DFT results

At the r²SCAN level, B2 HfRu (Pm-3m) shows a unit-cell edge length a of 3.229 Å. Experiment gives it a = 3.225 Å (diffraction).
According to revPBE+D3, CdCl2-type nickelous iodide (remark: D3 may have made this false) has a unit-cell edge length a of 3.886 Å and a lattice parameter c of 18.558 Å. In the lab, it shows a = 3.934, c = 19.809 Å (single crystal, single-crystal X-ray diffraction).
According to optB86b-vdW, spinel zinc gallium oxide (No. 227) has a unit-cell edge length a of 8.395 Å. Experiment gives ZnGa2O4 (Fd-3m) a = 8.333 Å (powder, X-ray diffraction).
According to optB86b-vdW, Nb3CuO8 (No. 14) has a unit-cell edge length a of 7.528 Å, a b-axis lattice constant of 5.067 Å, a lattice parameter c of 15.306 Å and a crystallographic angle β of 107.28 deg. Experiment gives it a = 7.536 Å (powder X-ray diffraction, on the paper's own axes).
According to r2SCAN0, Co3LuB2 (No. 191) has a unit-cell edge length a of 5.087 Å and a lattice parameter c of 2.973 Å. Experiment gives it a = 4.959, c = 3.035 Å (298 K).
According to r²SCAN, SrGa2O4 (strontium gallate) (No. 14) has a unit-cell edge length a of 8.387 Å, a b-axis lattice constant of 8.990 Å, a lattice parameter c of 10.687 Å and a crystallographic angle β of 93.98 deg.
According to PBE+D3, Sc2ZnS4 (No. 227) has a unit-cell edge length a of 10.412 Å. Experiment gives it a = 10.491 Å (powder XRD).
At the vdW-DF-cx level, monoclinic zinc diarsenide shows a unit-cell edge length a of 9.246 Å, a b-axis lattice constant of 7.670 Å, a lattice parameter c of 8.014 Å and a crystallographic angle β of 102.53 deg. When ZnAs2 (P21/c) is measured, a = 9.287, b = 7.691, c = 8.01 Å (X-ray diffraction, on the paper's own axes).
According to vdW-DF3-opt2, CaB6 (calcium boride) (No. 221) has a unit-cell edge length a of 4.126 Å. Experiment gives CaB6 (Pm-3m) a = 4.148 Å (CaB6 type, X-ray diffraction).
At the HSEsol level, Magnéli phase tetravanadium heptoxide shows a unit-cell edge length a of 5.479 Å, a b-axis lattice constant of 6.778 Å, a lattice parameter c of 6.903 Å, an interaxial angle alpha of 63.49 deg, a crystallographic angle β of 71.33 deg and a unit-cell parameter γ of 76.20 deg. Measurements on V4O7 (P-1) find a = 5.504 Å (four-circle X-ray diffraction, on the paper's own axes).
At the HSE06+D3 level, caesium bismuth bromide perovskite shows a unit-cell edge length a of 7.865 Å and a lattice parameter c of 9.756 Å. Measurements on it find a = 7.969, c = 9.858 Å (trigonal (I), 300 K, powder XRD).
According to B3LYP, vacancy-ordered double perovskite cesium hexabromotellurate(IV) (No. 225) has a unit-cell edge length a of 11.538 Å. When it is measured, a = 10.919 Å (cubic).
At the GGA-PBE level, hawleyite (cadmium monosulfide) shows a unit-cell edge length a of 5.927 Å. Experiment gives it a = 5.83 Å (cF8).
At the r2SCAN+rVV10 level, cubic Laves phase Al2Ca shows a unit-cell edge length a of 7.966 Å. When Al2Ca (Fd-3m) is measured, a = 8.02 Å (C15 Laves).
According to AM05, defect chalcopyrite zinc indium telluride has a unit-cell edge length a of 6.155 Å and a lattice parameter c of 12.424 Å. When it is measured, a = 6.122, c = 12.24 Å (defect chalcopyrite, 298 K).
At the HSE06+D3 level, IrSb3 (Im-3) shows a unit-cell edge length a of 9.154 Å. When IrSb3 (Im-3) is measured, a = 9.253 Å (skutterudite, 298 K).